Simulation summary

Compound	Space group	Method	Volume per atom [Å³ per atom]	expt.
gamma-GaSe	-	optB88-vdW	26.0	GaSe (P63/mmc): volume = 24.13 Å³/atom (diffraction)
FeGa₂Si	P6₃/mmc	PET-OMat-S (machine-learned potential)	13.9	-
Po₂Rb₃SeTaTe	Cm	GGA-PBEsol	41.4	-
Ba3SrAsBiO	Imm2	HISS	33.7	-
Na6OSe2	P-3m1	HSE	20.1	-
Br₃FH₂Sc₂	P3m1	PET-MAD-S 1.6+D3(BJ) (machine-learned potential)	16.7	-
KNa2P	Immm	DFT-LDA	21.6	-
MgNbVO2F8	Cm	DFT-LDA	13.9	-